First-principles data

Ba2Bi3K2Na [I-42m] | HSE06 | calculated energy band gap 0.1 eV
MoN2Ti [P6_3/mmc] | r²SCAN | magnetic moment 0.0 Bohr magnetons per atom
PdZr2 [I4/mcm] | PBEsol | ΔEf -0.5 eV per atom
sodium tetrafluoroborate [I-42m] | r²SCAN | high-frequency dielectric constant ε∞ 1.76 | frequency of the softest optical mode at the Brillouin-zone center 119 cm^-1 | highest Γ-point phonon frequency including LO–TO splitting 1156 cm^-1 | average frequency of the IR-active modes 167 cm^-1
AgBiP2S6 [P2_1] | r²SCAN | magnetic moment 0.0 Bohr magnetons per atom
InKS2 [I-42d], element: K | PBEsol, harmonic | lowest ω_opt(Γ) (PBEsol, negative if imaginary) 58 cm^-1 | highest zone-centre vibrational frequency in PBEsol neglecting LO–TO splitting 336 cm^-1 | lowest phonon frequency at cell-doubling q-points (PBEsol, negative if imaginary) -48 cm^-1 | PBEsol frequency of the most unstable phonon mode (negative, or 0 if no mode is unstable) -48 cm^-1 | maximum lattice vibrational frequency at the PBEsol level 361 cm^-1
Au4PbSb3 [Imm2] | isotropic Eliashberg theory in PBEsol | isotropic Eliashberg Tc 0.9 K
AsCd2K2Sn [P4mm] | phonons alone in PBEsol, at 300 K | electron mean free path at 300 K 14.9 nm
chalcopyrite silver gallium telluride, gap: HSE06, wavelength: 589, thickness: 500 | r2SCAN+rVV10 with independent particles and HSE06's gap | ε∞ (IPA) 9.23; vs experiment: electronic permittivity 11 (chalcopyrite, along c)
FeGaSe4Tl2 [I-42m] | r2SCAN+rVV10 | maximum magnetic moment on an individual atom 3.64 μB | volume magnetization μ0M 0.00 T | magnetic energy difference ΔE = E_other − EFM (lowest-energy other order) -46 meV per magnetic atom
YSc2ZrN4 [R3m] | PBEsol | electron-phonon resistivity at 300 K 19 μΩ cm
S3ScY [Cmcm] | PBEsol | ρ 3.83 g/cc; vs experiment: S3ScY (orthorhombic, Pna21): density 3.63 g/cm³ (single crystal, X-ray density)
BeI6Zn2 [C222] | r2SCAN+rVV10 | ρ 4.77 g/cc | energy above the lowest-energy combination of other phases 5 meV per atom | cohesion energy 2.43 eV per atom
Pd2Ti [Immm] | r²SCAN | magnetic moment 0.0 Bohr magnetons per atom
LiAl(BF4)F3 [R3] | r2SCAN+rVV10 | ρ 2.28 g/cc | energy above the lowest-energy combination of other phases 166 meV per atom | cohesion energy 5.11 eV per atom
sodium hydroxide [Cm] | r²SCAN (remark: without LO-TO splitting) | maximum zone-center phonon frequency (no LO-TO splitting) 3771 cm^-1
Hf2InB2 [P-6m2] | r²SCAN | spectral width of the hyperbolic region 0.00 eV | C* value in CIELAB colour space 1 | lightness index L* 73 | red–green coordinate a* 1 | CIE 1976 colour parameter b* 0.00 | minimum plasma energy over polarizations 2.24 eV
Sr3Sc2O5I2 [Cmmm] | DD-r2SCANH with spin-orbit coupling | calculated energy band gap 6.3 eV
MgZn2 [P6/mmm] | a learned potential, at 300 K with vibrations, on a structure that the potential relaxed and DFT didn't | finite-temperature volume V at 300 K (MLIP, vibrations included) 17.24 Å³ per atom; vs experiment: MgZn2 (P63/mmc): volume 16.23 Å³/atom (diffraction)
Lu2O2IBr [Pmm2] | HSE06 | calculated energy band gap 4.2 eV
Ba2O10Ta3Tl [P4/mmm] | r²SCAN | splitting between the top two valence bands at the VBM 0.00 eV | minimum CB to CB+1 separation ΔE_min around the CBM 0.65 eV | minimum splitting between the top two valence bands near the VBM 0.00 eV
B3C3Sc [P6_3/mcm] | HSE06 | calculated energy band gap 0.0 eV
Hf2ZrS6 [C2/m] | r²SCAN | magnetic moment 0.0 Bohr magnetons per atom
K2O7Sn2Ti2 [P-3m1] | the Bethe-Salpeter equation (on r2SCAN's bands) | BSE-calculated electron–hole binding energy of the lowest-lying spin-singlet exciton 0.492 eV | energy of the first bright exciton relative to the lowest singlet exciton 0.000 meV | energy of the first non-dark singlet exciton relative to the lowest singlet 0.000 meV | total oscillator strength f_tot of the first bright exciton 2.40 per nm³ | first bright exciton's oscillator strength in its most strongly absorbed polarisation 3.6 per nm³ | E(S1) − E(T1) 192.9 meV